- SrAuZn2Ga in Imm2: r2SCAN+SOC electronic DOS in a window of about ±0.2 eV centered on the Fermi energy 0.451 states/eV per atom
- ordered Zn0.5Hg0.5Te in P3m1, trigonal, (11-20) in-plane biaxial strain of +3%: WC calculated electronic band gap 0.0 eV
- NbTa2Na3O9 in Cmmm, orthorhombic: AM05 calculated minimum vertical band gap 2.261 eV
- ZnZrMg in P4/nmm, tetragonal: optB88-vdW electronic DOS in a window of about ±0.2 eV centered on the Fermi energy 0.585 states/eV per atom
- YLuInO2 in I4mm: PBEsol E_f -2.5 eV/atom
- AlZnHgSc in F-43m, cubic, lattice parameters set to ScAgZnAl values: HSE06 (remark: without LO-TO splitting) highest Γ-point phonon frequency 226 1/cm
- 4H-SnS2: r2SCAN+rVV10 (remark: doubtful: it includes the strain energy of another functional's geometry) E_f -0.6 eV/atom; vs expt.: SnS2 (P-3m1): formation enthalpy = -167.4 kJ/mol (298 K)
- GaSeBr in P21/m, monoclinic: r2SCAN+D3(BJ) crystallographic density D_x 4.471 g/cm^3, average nearest-neighbor distance 2.333 angstrom, a-axis length 5.684 angstrom, cell length b 3.823 angstrom, unit-cell edge length c 7.816 angstrom, angle β between the conventional lattice vectors a and c 90.92 degrees; vs expt.: GaSeBr (phase not stated): density = 3.96 g/cm³
- In2Rh in Cmc21, orthorhombic: r2SCAN frequency of the lowest Γ-point optical mode (negative values denote imaginary frequencies) 32.05 1/cm
- VWTe4 in P-6m2, hexagonal: TASK net magnetic moment μ 0.2 μB/atom
- HfAu5Al in P4/mmm: SevenNet-0 (machine-learned potential) (remark: doubtful: it relaxed to a cell whose proportions differ from the given one's by over 8%) G_VRH 12.50 GPa, Young's modulus E in the Hill approximation 36.17 GPa, elastic stiffness constant C11 137.7 GPa, elastic stiffness constant C12 112.1 GPa, elastic stiffness constant C13 105.6 GPa, elastic stiffness constant C33 117.7 GPa
- BaCaZn in I4mm: HISS+SOC electronic DOS in a window of about ±0.2 eV centered on the Fermi energy 0.826 states/eV per atom, average v_F 3.590 10⁵ m/s
- Ir7Ag in P4/mmm, tetragonal: HSE06 frequency of the lowest Γ-point optical mode (negative values denote imaginary frequencies) 53.08 1/cm
- AlAg in Pm, monoclinic: PBEsol electronic DOS in a window of about ±0.2 eV centered on the Fermi energy 0.281 states/eV per atom
- InBiO3 in Pna21, orthorhombic, (010) in-plane biaxial strain of +1.5%: mBJ calculated minimum vertical band gap 4.248 eV
- hexagonal Mn3Ge, (0001) in-plane biaxial strain of +0.8%: r2SCAN mean atomic volume 14 Å3/atom
- AlZn2Ni3 in Cmmm, orthorhombic: r2SCAN E_f -0.4 eV/atom
- Al4GaZn3Fe4 in Imm2, orthorhombic: PBEsol E_f -0.1 eV/atom
- FeCu2Zn4 in I4/mmm: r2SCAN net magnetic moment μ 0.4 μB/atom
- Zr2CSi in Pmc21: r2SCAN+D3(BJ) E_f -0.6 eV/atom
- stannite ZnCu2GeSe4, ε = -3.6% along [100], all other strain components zero: HSE06 calculated minimum vertical band gap 0.943 eV, E_strained − E_unstrained 8.237 meV atom⁻¹, applied uniaxial stress (σ > 0 for tension) -3.367 GPa; vs expt.: unstrained ZnCu2GeSe4 (I-4): band gap = 1.38 eV (powder, diffuse reflectance)
- La4Ba2S7O in R3m, rhombohedral: r2SCAN mean atomic volume 31 Å3/atom
- GaNb2Sb3 in P-4m2, tetragonal: PBEsol calculated electronic band gap 0.0 eV
- 2H-SiC, (11-20) in-plane biaxial strain of -1.5%: HSE06 calculated minimum vertical band gap 4.972 eV; vs expt.: unstrained SiC (cubic, F-43m): smallest direct gap = 6.0 eV (300 K)